DFT-PBEsol gives L12 Rh3Hf (remark: without LO-TO splitting) a highest-frequency Γ mode without LO–TO splitting of 212 cm-1.
DFT-PBE predicts that BeGa2O4 in P21/m (remark: without LO-TO splitting) has a highest-frequency Γ mode without LO–TO splitting of 815 cm-1.
DFT-PBE predicts that the Zn-Ag-Sn compound ZnAg2Sn in Fm-3m, cubic (remark: without LO-TO splitting) has a highest-frequency Γ mode without LO–TO splitting of 112 cm-1.
DFT-PBEsol gives LiCuPbN2 (lithium copper lead nitride) in P-4m2, tetragonal (remark: without LO-TO splitting) a highest-frequency Γ mode without LO–TO splitting of 476 cm-1.
PET-OMat-S+D3(BJ) (machine-learned potential) gives NaNdS2 (sodium neodymium sulfide) in R-3m, rhombohedral (-1% (0001) biaxial strain) (remark: without LO-TO splitting) a highest-frequency Γ mode without LO–TO splitting of 274 cm-1.
PET-OMat-S (machine-learned potential) predicts that copper antimony disulfide in R-3m, rhombohedral (remark: without LO-TO splitting) has a highest-frequency Γ mode without LO–TO splitting of 245 cm-1. As measured, CuSbS2 (chalcostibite, Pnma) has a highest zone-centre phonon of 335 cm⁻¹ (film, Raman).
SevenNet-l3i5 (machine-learned potential) gives SnGe2Se2Te in P-3m1, trigonal (remark: without LO-TO splitting) a highest-frequency Γ mode without LO–TO splitting of 180 cm-1.
DFT-PBE predicts that magnesium dichloride in P4_2/mnm, tetragonal (+2% (001) biaxial strain, out-of-plane dimension fixed) (remark: without LO-TO splitting) has a highest-frequency Γ mode without LO–TO splitting of 307 cm-1.
DFT-PBEsol gives the W-Mo compound WMo2 in P-3m1, trigonal (-0.5% (0001) biaxial strain) (remark: without LO-TO splitting) a highest-frequency Γ mode without LO–TO splitting of 245 cm-1.
MACE-MPA-0 (machine-learned potential) predicts that TiN in Fm-3m (on the lattice of ScN) (remark: without LO-TO splitting) has a highest-frequency Γ mode without LO–TO splitting of 260 cm-1.
MACE-MPA-0+D3(BJ) (machine-learned potential) gives sodium hexafluoroindate in Fm-3m, cubic (remark: without LO-TO splitting) a highest-frequency Γ mode without LO–TO splitting of 534 cm-1.
MACE-MPA-0 (machine-learned potential) gives the Ru-Co-Ir compound RuCoIr in P3m1, trigonal (remark: not the ground state; without LO-TO splitting) a highest-frequency Γ mode without LO–TO splitting of 217 cm-1.
PET-MAD-S 1.6 (machine-learned potential) gives calcium hexaboride in Pm-3m, cubic (remark: without LO-TO splitting) a highest-frequency Γ mode without LO–TO splitting of 1168 cm-1. In experiments on it, the highest zone-centre phonon is 1279 cm⁻¹ (powder, Raman at ambient pressure).
MACE-MPA-0 (machine-learned potential) gives La2RuGaO6 (lanthanum ruthenium gallium oxide) in P4/mmm, tetragonal (remark: without LO-TO splitting) a highest-frequency Γ mode without LO–TO splitting of 682 cm-1.
DFT-PBE predicts that OsRuAs4 in P2/m (remark: without LO-TO splitting) has a highest-frequency Γ mode without LO–TO splitting of 302 cm-1.
DFT-PBE predicts that an ultrathin sheet of germanium monosulfide (remark: without LO-TO splitting) has a highest-frequency Γ mode without LO–TO splitting of 334 cm-1.
PBE+D3(BJ) gives Li2AuP (lithium gold phosphide) in Cmcm, orthorhombic (remark: without LO-TO splitting) a highest-frequency Γ mode without LO–TO splitting of 477 cm-1.
DFT-PBEsol predicts that GeBiSbS4 in I-4m2, tetragonal (remark: without LO-TO splitting) has a highest-frequency Γ mode without LO–TO splitting of 225 cm-1.
MACE-MPA-0 (machine-learned potential) predicts that LaYAl2O6 (lanthanum yttrium aluminum oxide) in I-42m, tetragonal (remark: without LO-TO splitting) has a highest-frequency Γ mode without LO–TO splitting of 738 cm-1.
SevenNet-l3i5 (machine-learned potential) predicts that Ag4Sb4Se7S in R3m, rhombohedral (remark: without LO-TO splitting) has a highest-frequency Γ mode without LO–TO splitting of 181 cm-1.
MACE-MPA-0 (machine-learned potential) gives TiPbCaSrO6 in I-4, tetragonal (remark: without LO-TO splitting) a highest-frequency Γ mode without LO–TO splitting of 714 cm-1.
PET-OMAD-S (machine-learned potential) predicts that an ultrathin sheet of zirconium ditelluride (ε_biax = +1.5% in plane) (remark: without LO-TO splitting) has a highest-frequency Γ mode without LO–TO splitting of 218 cm-1.
PET-OMAD-S+D3(BJ) (machine-learned potential) gives MgCdSSe in P3m1, trigonal (remark: without LO-TO splitting) a highest-frequency Γ mode without LO–TO splitting of 329 cm-1.
DFT-PBEsol predicts that a sheet of GaSe (+1.5% biaxial strain in its plane) (remark: without LO-TO splitting) has a highest-frequency Γ mode without LO–TO splitting of 300 cm-1.